Calculated properties

Task: estimate the r²SCAN+U result for TiNiY2O6 (P2_1/c).
Answer: single-axis rms displacement u_rms (Y, 0 K) 0.036 Å, single-axis rms displacement u_rms (Ni, 0 K) 0.038 Å, single-axis rms displacement u_rms (Ti, 0 K) 0.038 Å and single-axis rms displacement u_rms (O, 0 K) 0.054 Å

Q: What does HSE06+SOC give for conduction electrons in NaC3H2O3N3·H2O (P-1) (remark: The electrons are so heavy that they may hop rather than move in bands, which the calculation assumes)?
A: The (PF/τ)_max (300 K) is 5.1 ×10¹⁰ W/(m K² s), the (PF/τ)_max (600 K) is 6.4 ×10¹⁰ W/(m K² s) and the (PF/τ)_max (900 K) is 7.2 ×10¹⁰ W/(m K² s).

Q: What does r²SCAN give for Al10ZnO16 (R3m)?
A: The specific isochoric heat capacity cv at T = 298 K is 0.731 J/g·K.

Task: estimate the r²SCAN+U result for MnMgTeO6 (P312) (at 600 kelvin).
Answer: κph ∥ a 7.4 W/(m·K), κ_lat (b axis) 7.4 W/(m·K) and lattice thermal conductivity κl in the c direction 3.2 W/(m·K)

Q: What does r²SCAN+rVV10 give for RbTbSe2 (R-3m) (at 300 K)?
A: The 50% thermal conductivity accumulation frequency is 53 cm^-1 and the 90% thermal conductivity accumulation frequency is 106 cm^-1.

Task: estimate the r²SCAN+rVV10 and r²SCAN result for SrH4P2O6 (P-1).
Answer: centre of the most intense infrared absorption band 3256 cm^-1, integrated IR intensity (strongest peak) 2202 km/mol, infrared intensity sum 9677 km/mol and highest longitudinal-optic (LO) polar mode frequency 3303 cm^-1

Task: estimate the HSE06 result for electrons in SmTiO3Cl (C2/m) (remark: The electrons are so heavy that they may hop rather than move in bands, which the calculation assumes).
Answer: thermoelectric power (TEP) at 300 K with doping of 1e+18 per cubic centimetre -731 μV K⁻¹, thermoelectric power (TEP) at 300 K with doping of 1e+19 per cubic centimetre -533 μV K⁻¹, thermoelectric power (TEP) at 300 K with doping of 1e+20 per cubic centimetre -335 μV K⁻¹ and thermoelectric power (TEP) at 300 K with doping of 1e+21 per cubic centimetre -140 μV K⁻¹

Q: What does r²SCAN+SOC give for conduction electrons in AlZnAsS (R3m)?
A: The thermoelectric power (TEP) at 300 K with doping of 1e+18 per cubic centimetre is -290 μV K⁻¹, the thermoelectric power (TEP) at 300 K with doping of 1e+19 per cubic centimetre is -119 μV K⁻¹ and the thermoelectric power (TEP) at 300 K with doping of 1e+20 per cubic centimetre is -32 μV K⁻¹.

Q: What does r²SCAN+SOC give for holes in BaCsPS4 (Pnma)?
A: The thermoelectric power (TEP) at 900 K with doping of 1e+18 per cubic centimetre is 718 μV K⁻¹, the thermoelectric power (TEP) at 900 K with doping of 1e+19 per cubic centimetre is 520 μV K⁻¹, the thermoelectric power (TEP) at 900 K with doping of 1e+20 per cubic centimetre is 321 μV K⁻¹ and the thermoelectric power (TEP) at 900 K with doping of 1e+21 per cubic centimetre is 128 μV K⁻¹.

Task: estimate the r²SCAN result for SnSr2Se3F2 (Pnma).
Answer: mean Sr on-site force constant 77 N/m, mean Sn on-site force constant 203 N/m, mean Se on-site force constant 104 N/m and mean F on-site force constant 57 N/m

Task: estimate the r²SCAN result for Ti2CeO6 (C2/c).
Answer: volume per atom 12 Å^3/atom
In experiments on it, the volume is 12.28 Å³/atom (diffraction).

Q: What does r²SCAN+U and HSE06 give for VSn2Sr3O9 (C2/m) (remark: has imaginary modes)?
A: The clamped-ion dielectric permittivity ε(∞) is 4.18, the refractive index is 2.04, the optical anisotropy Δn is 0.061, the reflectance R (hν < Eg) is 0.118, the electronic contribution to the polarizability is 23.5 Å³ per formula unit and the highest longitudinal-optic (LO) polar mode frequency is 835 cm^-1.

Task: estimate the r²SCAN result for MoTeO6 (R-3) (at 600 K).
Answer: median phonon mean free path for heat conduction 14 nm, median velocity of the phonons responsible for heat conduction 5.0 km/s and τ_median of heat-conducting phonons 2.7 ps

Q: What does r²SCAN+SOC give for holes in ReTe2 (P-1) (remark: The undoped crystal's own electrons and holes change the coefficient by 10 μV/K or more up to 10¹⁹ per cm³ at 600 K and up to 10²⁰ at 900 K, and the second set's often at heavier doping and lower temperature too. Those values hang on the gap, and on giving electrons and holes the same relaxation time. r2SCAN usually makes a gap too narrow. HSE06 gives these bands a gap of 0.81 eV)?
A: The thermoelectric power (TEP) at 900 K with doping of 1e+18 per cubic centimetre is 133 μV K⁻¹, the thermoelectric power (TEP) at 900 K with doping of 1e+19 per cubic centimetre is 207 μV K⁻¹, the thermoelectric power (TEP) at 900 K with doping of 1e+20 per cubic centimetre is 269 μV K⁻¹ and the thermoelectric power (TEP) at 900 K with doping of 1e+21 per cubic centimetre is 99 μV K⁻¹.

Task: estimate the r²SCAN result for antiperovskite Co4N.
Answer: volumetric elastic modulus 229 GPa

Task: estimate the r²SCAN+rVV10 result for Sr3CaS4 (Cmmm) (at 300 K).
Answer: median phonon mean free path for heat conduction 59 nm, median velocity of the phonons responsible for heat conduction 2.7 km/s and τ_median of heat-conducting phonons 20 ps